AsAu3Ba6Sb2 in C2/m, #12, Immm ordering by DFT-HSE06 => a 10.02 angstrom, unit-cell parameter b 17.34 angstrom, lattice constant c 5.776 angstrom, crystal density 7.023 g cm⁻³, average nearest-neighbor distance 3.489 angstrom
plutonium monosilicide in Pnma, #62 by DFT-PBEsol => a 7.813 angstrom, unit-cell parameter b 3.810 angstrom, lattice constant c 5.622 angstrom, crystal density 10.80 g cm⁻³, average nearest-neighbor distance 2.673 angstrom, minimum pair distance r_min around Pu sites 2.942 angstrom; vs expt.: a = 7.933, b = 3.847, c = 5.727 Å (diffraction, on the paper's own axes), density 10.15 g/cm³ (orthorhombic, B27 (FeB type), calculated from lattice constants, X-ray)
BGaMn in Cmmm, #65 by DFT-r2SCAN => a 2.813 angstrom, unit-cell parameter b 16.40 angstrom, lattice constant c 2.805 angstrom, crystal density 6.953 g cm⁻³, average nearest-neighbor distance 2.060 angstrom
HfN2Ti in R-3m, #166, external pressure of 6 GPa by DFT-r2SCAN => a 3.095 angstrom, lattice constant c 15.00 angstrom, crystal density 10.18 g cm⁻³, average nearest-neighbor distance 2.171 angstrom, min. Hf–1NN distance 2.201 angstrom, maximum first-shell Hf–neighbour separation r_max 2.201 angstrom
KCO2H in Cmcm, #63, +1% (100) biaxial strain by DFT-HSE06 => a 5.879 angstrom, unit-cell parameter b 6.934 angstrom, lattice constant c 7.118 angstrom, crystal density 1.925 g cm⁻³, average nearest-neighbor distance 1.517 angstrom, min. K–1NN distance 2.854 angstrom
Ag2Ga3Sr in P6/mmm, #191 by DFT-r2SCAN => a 5.608 angstrom, lattice constant c 4.439 angstrom, crystal density 7.040 g cm⁻³, average nearest-neighbor distance 2.829 angstrom
Cu3In5Ni2 in P3m1, #156 by DFT-PBEsol => a 3.107 angstrom, lattice constant c 20.79 angstrom, crystal density 8.427 g cm⁻³, average nearest-neighbor distance 2.625 angstrom
BrClH4Hg2N2 in Pmm2, #25, +1.2% (001) biaxial strain by DFT-HSE06 => a 4.561 angstrom, unit-cell parameter b 6.946 angstrom, lattice constant c 5.248 angstrom, crystal density 5.479 g cm⁻³, average nearest-neighbor distance 1.526 angstrom, min. H–1NN distance 1.023 angstrom
As3Ga5NP in P1, #1, Cm chemical order, 37% hetero-pairs by DFT-HSE06 => a 3.829 angstrom, unit-cell parameter b 6.596 angstrom, lattice constant c 8.488 angstrom, crystal density 5.243 g cm⁻³, average nearest-neighbor distance 2.243 angstrom
Nb4Rh5V in P4/mmm, #123 by DFT-r2SCAN => a 2.831 angstrom, lattice constant c 18.97 angstrom, crystal density 10.24 g cm⁻³, average nearest-neighbor distance 2.728 angstrom
AsBiCdO5 in P-1, #2, +3% (001) biaxial strain by DFT-r2SCAN => a 5.658 angstrom, unit-cell parameter b 7.201 angstrom, lattice constant c 7.000 angstrom, crystal density 6.504 g cm⁻³, average nearest-neighbor distance 1.872 angstrom, min. O–1NN distance 1.690 angstrom
O2S3Sb3 in I4/mmm, #139, -3% (001) biaxial strain by r2SCAN+D3(BJ) => a 3.705 angstrom, lattice constant c 42.05 angstrom, crystal density 5.679 g cm⁻³, average nearest-neighbor distance 2.307 angstrom, min. Sb–1NN distance 2.236 angstrom, maximum first-shell Sb–neighbour separation r_max 2.643 angstrom
Hf5S2Se6Te2 in P3m1, #156, +1.2% (0001) biaxial strain by r2SCAN+D3(BJ) => a 3.801 angstrom, lattice constant c 31.17 angstrom, crystal density 7.177 g cm⁻³, average nearest-neighbor distance 2.666 angstrom, min. Te–1NN distance 2.872 angstrom, maximum first-shell Te–neighbour separation r_max 2.881 angstrom
GeSnTe3 in P-31m, #162 by r2SCAN+rVV10 => a 7.165 angstrom, lattice constant c 7.163 angstrom, crystal density 5.987 g cm⁻³, average nearest-neighbor distance 2.655 angstrom, min. Sn–1NN distance 3.089 angstrom, maximum first-shell Sn–neighbour separation r_max 3.089 angstrom
CaO8SrY4 in F-43m, #216 by DFT-r2SCAN => a 9.701 angstrom, crystal density 4.448 g cm⁻³, average nearest-neighbor distance 2.292 angstrom, min. Sr–1NN distance 2.390 angstrom, maximum first-shell Sr–neighbour separation r_max 2.390 angstrom
CrMnReTa4W in Pmm2, #25 by DFT-PBEsol => a 3.120 angstrom, unit-cell parameter b 13.32 angstrom, lattice constant c 8.800 angstrom, crystal density 16.35 g cm⁻³, average nearest-neighbor distance 2.653 angstrom
V2Ru in P-3m1 by DFT-r2SCAN => a 4.210 angstrom, lattice constant c 5.155 angstrom, crystal density 8.517 g cm⁻³, average nearest-neighbor distance 2.556 angstrom
wurtzite-stannite Cu2ZnGeS4 in Pmn21, +0.8% uniaxial strain along [010] by DFT-r2SCAN => a 7.392 angstrom, unit-cell parameter b 6.531 angstrom, lattice constant c 6.161 angstrom, crystal density 4.393 g cm⁻³, average nearest-neighbor distance 2.266 angstrom, min. Cu–1NN distance 2.277 angstrom; vs expt.: Cu2ZnGeS4 (Pmn21): a = 7.509, b = 6.479, c = 6.192 Å (powder, on the paper's own axes); unstrained Cu2ZnGeS4 (orthorhombic wurtz-stannite, Pmn21): density 4.35 g/cm³ (calculated from X-ray cell)
MnN3Sr3 in P63/m, #176 by DFT-r2SCAN => a 7.669 angstrom, lattice constant c 5.261 angstrom, crystal density 4.459 g cm⁻³, average nearest-neighbor distance 2.130 angstrom, min. Sr–1NN distance 2.649 angstrom, maximum first-shell Sr–neighbour separation r_max 2.847 angstrom; vs expt.: a = 7.642 Å
ilmenite cadmium metastannate, R-3 chemical order, 25% hetero-pairs by DFT-r2SCAN => a 5.476 angstrom, lattice constant c 15.02 angstrom, crystal density 7.129 g cm⁻³, average nearest-neighbor distance 2.087 angstrom; vs expt.: CdSnO3 (ilmenite, R-3): a = 5.453, c = 14.96 Å (298 K); CdSnO3 (perovskite type, Pnma): density 7.615 g/cm³ (X-ray cell volume)
AlNa2NiO4 in P2/m, #10 by DFT-r2SCAN (remark: not the ground state) => a 4.933 angstrom, unit-cell parameter b 2.945 angstrom, lattice constant c 5.470 angstrom, crystal density 4.265 g cm⁻³, average nearest-neighbor distance 1.990 angstrom, angle β between the conventional lattice vectors a and c 106.5 °
Cu8Ge in I4/mmm, #139, +0.5% (001) biaxial strain by DFT-r2SCAN => a 7.653 angstrom, lattice constant c 3.659 angstrom, crystal density 9.005 g cm⁻³, average nearest-neighbor distance 2.532 angstrom, min. Ge–1NN distance 2.569 angstrom, maximum first-shell Ge–neighbour separation r_max 2.581 angstrom
Pb6SSe4Te in P3m1, #156 by DFT-HSE06 => a 4.377 angstrom, lattice constant c 21.45 angstrom, crystal density 8.017 g cm⁻³, average nearest-neighbor distance 3.076 angstrom, min. S–1NN distance 3.014 angstrom, maximum first-shell S–neighbour separation r_max 3.018 angstrom
C18H12N2Se2 in P-1, #2, external pressure of 2 GPa by rVV10 => a 3.372 angstrom, unit-cell parameter b 7.867 angstrom, lattice constant c 12.67 angstrom, crystal density 2.107 g cm⁻³, average nearest-neighbor distance 1.199 angstrom, min. C–1NN distance 1.086 angstrom